Calculated properties

| Formula | Space group | Method | Result | experimental value |
|---|---|---|---|---|
| NbW5B3 | Ima2 | Meep, on r²SCAN+rVV10 | wire-grid polarizer extinction ratio at 248 nm 36.2 dB; 248 nm transmittance as a wire-grid polarizer 45 % | - |
| CoIr2MgSb3TaV | Cc | r2SCAN | volume 18.6 A^3/atom | - |
| zinc-blende MgTe | - | HSE06 | calculated Eg (direct) 3.33 eV; calculated energy gap including spin-orbit interaction 3.04 eV | band gap = 3.67 eV (2 K), band gap = 3.5 eV (quoted in the Experimental column of Table 1) |
| O4RuTl2 | Pnma | HSE06 | calculated Eg (direct) 2.13 eV | - |